Simulation summary

r2SCAN gives Sc$_{3}$MoN$_{4}$ (P2/c) a unit cell dimension a of 5.451 Å, a unit cell dimension b of 6.273 Å and a c-axis lattice parameter of 5.357 Å.
r2SCAN gives MnAu$_{14}$Ge (Amm2) a unit cell dimension a of 9.392 Å, a unit cell dimension b of 5.856 Å and a c-axis lattice parameter of 10.17 Å.
r2SCAN predicts that a Si atom occupying a B lattice site (Si$_\text{B}$) (site 2 of 2) in InB$_{4}$Sb$_{5}$ (Cm) (1 in every 12 substituted) has a unit cell dimension a of 6.797 Å, a unit cell dimension b of 19.74 Å, a c-axis lattice parameter of 3.906 Å, an average distance from the dopant site to its 4 nearest neighbors of 2.573 Å and a relative change in volume per atom of 2.957 %.
r2SCAN gives Pd$_{2}$NiAu (P4/mmm) a unit cell dimension a of 2.826 Å and a c-axis lattice parameter of 7.306 Å.
r2SCAN gives Mo$_{6}$Ni$_{7}$ (R$\bar{3}$m) a unit cell dimension a of 4.716 Å, a c-axis lattice parameter of 25.55 Å, a theoretical density of 9.988 g/cm³, an avg. NN distance r$_{NN}$ of 2.455 Å and a minimum nearest-neighbour distance of 2.348 Å.
HSE06 gives a Fe atom occupying a Co lattice site (Fe$_\text{Co}$) in wurtz-kesterite Li$_{2}$CoSnS$_{4}$ (1 in every 4 substituted) a unit cell dimension a of 6.392 Å, a unit cell dimension b of 6.760 Å, a c-axis lattice parameter of 10.21 Å, an average distance from the dopant site to its 4 nearest neighbors of 2.365 Å and a relative change in volume per atom of 0.375 %.
r2SCAN predicts that a Rh atom occupying an Ir lattice site (Rh$_\text{Ir}$) in LaIrO$_{4}$ (P2$_{1}$/c) (1 in every 4 substituted) has a unit cell dimension a of 7.591 Å, a unit cell dimension b of 5.594 Å, a c-axis lattice parameter of 7.645 Å, an average distance from the dopant site to its 6 nearest neighbors of 2.004 Å and a relative change in volume per atom of 0.241 %.
As measured, RbHoS2 (R-3m) has a = 4.037, c = 22.844 Å. PBEsol gives RbHoS$_{2}$ (R$\bar{3}$m) (remark: not the ground state) a unit cell dimension a of 4.014 Å, a c-axis lattice parameter of 22.58 Å, a theoretical density of 4.974 g/cm³, an avg. NN distance r$_{NN}$ of 2.867 Å and a minimum nearest-neighbour distance of 2.729 Å.